crystal	symmetry	case	theory	remark	result	experiment
ordered Sn0.5Si0.5S0.5Te0.75Se0.75	-	two-dimensional (2D) nanosheet	GGA-PBE	doubtful	workfunction 5.14 eV	-
ordered Si0.5Ge0.5	No. 51	(001) slab, 16.8 Å film, hydrogen-capped	PET-OMAD-S (machine-learned potential)	-	surface energy referenced to the bulk and molecular H2 0.584 J/m2	-
cubic boron monoarsenide	-	P_As, 1 in 27	SevenNet-l3i5 (machine-learned potential)	-	ΔE_sub -0.79 eV	-
AlGaNP	No. 156	(11-20) slab, 8.9 Å film	RPBE	-	ionization potential (IP) 4.94 eV	-
MgCa	No. 65	(100) slab, 7.8 Å film	GGA-PBE	-	electronic density of states near the Fermi level (within about 0.2 eV) 0.958 states/eV per atom	-
As2SeS2	No. 8	-	PBE+D4	-	me* 0.33 m_e	-
Sc2TiSiO7	Cm	(010) surface, 8.7 Å film	r2SCAN meta-GGA	-	ionization potential (IP) 6.60 eV	-
GST225	No. 8	neutral Ge_i, 36-atom cell, from the pure elements	GGA-PBE	doubtful	E_form -0.01 eV	-
ordered GaTe0.25Se0.75	No. 10	two-dimensional (2D) nanosheet, 2 layers	PBE+D3(BJ)	-	electron affinity 4.17 eV	-
ordered Ge1.5Si1.5N4	No. 146	neutral V_N (next to 3 Si), 28-atom cell	GGA-PBEsol	-	mean radial displacement of the defect's first coordination shell (positive outward) -0.006 Å; maximum atomic displacement in the host lattice 0.127 Å	-
Tl2PbGeTe2	No. 160	two-dimensional (2D) nanosheet, 1 layer	PBE+D3(BJ)	-	⟨dNN⟩ 2.822 Å; distance between the outermost atomic planes 9.327 Å; unit-cell parameter a 4.476 Å	-
Co2MoB4	No. 71	(001) slab, 6.2 Å film	GGA-PBEsol	-	electronic density of states near the Fermi level (within about 0.2 eV) 0.630 states/eV per atom	-
tetragonal barium iron arsenide	No. 139	(100) slab, 5.9 Å film	r²SCAN+rVV10	doubtful	workfunction 3.29 eV	BaFe2As2 (122-type iron arsenide, I4/mmm): work function 1.8 eV ((001) face, photoemission spectroscopy)
palladium	-	(001)-oriented slab, about 14 Å thick, with Cu for the outermost Pd	GGA-PBEsol	-	calculated E_gap 0.00 eV	-
WRuO4	P-421m	(100) surface, 4.8 Å film	GGA-PBEsol	-	⟨dNN⟩ 1.868 Å; slab thickness between the outermost nuclei 4.230 Å; minimum distance between any two atoms 1.815 Å	-
CV2	No. 164	(11-20) slab, 7.2 Å film	GGA-PBEsol	-	magnetic moment 0.17 μB/atom	-